Compound  Space group  measured  Theory  Result
anticotunnite Li2O  -  bulk modulus 188 GPa (anti-cottunite)  r²SCAN  compression modulus 81 GPa
InCrO3  Pnma  ordered moment 2.5 μB (for Cr, 1.5 K, neutron powder diffraction)  r2SCAN+U  highest magnetic moment on any atom 2.41 Bohr magnetons; volume magnetization μ_0M 0.00 T; energy change from FM to the most stable non-FM ordering -17 meV per magnetic atom